DFT-PBEsol predicts that Sr2Sn (space group Fm-3m) has an incompressibility of 27 GPa. DFT (LDA) predicts that Ti8Mo2CuNi (space group I4/mmm) has a computed E_gap of 0.00 eV. DFT (LDA) gives LiSc2TaO6 (space group P2_1/c) a CBM effective mass of 1.57 m0. DFT (LDA) predicts that Ta3S2 (space group I4/mmm) (remark: without LO-TO splitting) has a highest Γ-point phonon frequency of 307 1/cm. PET-OMAD-S (machine-learned potential) predicts that Al4P2AsSb (space group R3m) (+3% isotropic strain within the (0001) plane) has an energy difference ΔE with respect to the unstrained lattice of 17.19 meV atom⁻¹ and a mean in-plane stress (negative in compression) of 3.822 GPa. HISS gives VNi5 (space group P-1) an atomic volume of 10.5 Å³ per atom. TASK predicts that TlSiP (space group R3m) (at the lattice parameters of AlSiP) has a computed smallest valence-to-conduction band gap at the same k-point of 0.787 eV. PET-OMat-S (machine-learned potential) gives ScIn2AlN4 (space group R-3m) (+3.6% biaxial strain in the (0001) plane) an atomic volume of 12.2 Å³ per atom. MACE-MPA-0 (machine-learned potential) predicts that PtNi3O6 (space group R3) has an atomic volume of 10.3 Å³ per atom. r2SCAN+D3(BJ)-ATM predicts that Ca4Au2AsP (space group P2/m) has a computed E_gap of 0.20 eV. DFT-r2SCAN gives HfZrMoAu (space group P4mm) (at the lattice parameters of HfZrMoRh) a mean NN distance of 2.817 Å and an average distance from the Au site to its 8 nearest neighbors of 2.911 Å. DD-PBE0 gives PtS2Cl6 (space group P-1) a computed E_gap of 3.68 eV. r2SCAN+D3(BJ) predicts that MgZnTiSnO6 (space group R3) has a directional harmonic mean hole mass ⟨1/mh*⟩⁻¹ of 1.510 m0, an ω_max(Γ) of the simulation cell of 686.6 1/cm and a ΔH_mix relative to Zn2TiSnO6 (R3) and Mg2TiSnO6 (R3) of -8.302 meV atom⁻¹. DFT-PBEsol predicts that NaLi3Sr2O4 (space group Cm) has an incompressibility of 74 GPa. DFT-r2SCAN predicts that SrSc2In3 (space group P4/mmm) has a DOS within ~0.2 eV of EF of 0.674 states/eV per atom, a direction-averaged Drude plasma frequency of 3.291 eV, a Drude ħω_p (ab-plane component) of 3.740 eV, a c-axis Drude plasma frequency of 2.127 eV, a direction-averaged resistivity scaling figure of merit (ρ0λ) of 20.16 10⁻¹⁶ Ω m² and a (ρλ)_ab of 15.93 10⁻¹⁶ Ω m². DFT-r2SCAN predicts that ZrTi4VN6 (space group P3m1) has a formation energy from the elements of -1.78 eV atom⁻¹. DFT-r2SCAN gives Nb6InBi (space group Pm-3) a wavenumber of the lowest-lying optical phonon at the Brillouin zone centre (negative if imaginary) of 79.16 1/cm. DFT-PBEsol gives Bi2O2Se (space group I4/mmm) an elastic stiffness c44 of 21.22 GPa, a Poisson's ratio from the Hill-averaged bulk and shear moduli of 0.319, a polycrystalline longitudinal sound velocity of 3.743 km/s, a polycrystalline transverse sound velocity of 1.928 km/s and a θD from the mean sound velocity of 244.1 K. As measured, it has a Poisson's ratio of 0.36, a longitudinal speed of sound of 3541 m/s and a transverse speed of sound of 1637 m/s. DFT-r2SCAN gives Ba5OSe4 (space group Immm) a ρ of 5.052 g/cm^3, a mean NN distance of 3.143 Å, an a of 4.479 Å, a lattice parameter b of 6.531 Å, a cell length c of 22.89 Å and an average distance from the O site to its 6 nearest neighbors of 3.042 Å. DFT-HSE06 predicts that BaCdPt2Al (space group I-4m2) (on the lattice of BaCdPt2In) has a DOS within ~0.2 eV of EF of 0.400 states/eV per atom. DFT-PBEsol predicts that SrSnF6 (space group P312) has a CBM effective mass of 0.72 m0. DFT-r2SCAN gives ZrW2Si2 (space group P4/mbm) (at the lattice parameters of ZrTa2Si2) a DOS within ~0.2 eV of EF of 0.582 states/eV per atom. DFT-PBEsol gives Sr4O3 (space group P-43m) a formation energy from the elements of -2.22 eV atom⁻¹. DFT-r2SCAN gives Ag2InBiCl6 (space group R3) a static dielectric constant ε0 of 19.3. N12 predicts that SC16 GaAs (space group Pa-3) has an atomic volume of 20.6 Å³ per atom. As measured, GaAs (F-43m) has a volume of 22.59 Å³/atom (diffraction). vdW-DF-cx predicts that TiMoS3Se (space group P3m1) (+1.5% strain applied along the [11-20] axis) has a DOS within ~0.2 eV of EF of 0.361 states/eV per atom, an energy difference ΔE with respect to the unstrained lattice of 2.055 meV atom⁻¹ and a longitudinal stress in uniaxial tension (+) or compression (−) of 2.279 GPa. r2SCANh gives PbScO2F (space group P2_1/m) a computed smallest valence-to-conduction band gap at the same k-point of 4.170 eV. DFT-HSE06 gives RbNbS3 (space group Amm2) (on the lattice of KNbS3) a computed E_gap of 0.42 eV. PET-MAD-S 1.6 (machine-learned potential) gives SrAu2GaSn (space group Imm2) an atomic volume of 23.1 Å³ per atom. DFT-HSE06 gives RbMgSbI6 (space group P312) (under an applied pressure of 2 GPa) (remark: without LO-TO splitting) a highest Γ-point phonon frequency of 230 1/cm. PET-OMat-S (machine-learned potential) predicts that Ca2Mg3Pd2 (space group C2/m) (-1% isotropic strain within the (001) plane) has an energy difference ΔE with respect to the unstrained lattice of 0.836 meV atom⁻¹ and a mean in-plane stress (negative in compression) of -0.597 GPa. HISS gives PdAg2Ga (space group Fmmm) an atomic volume of 16.4 Å³ per atom.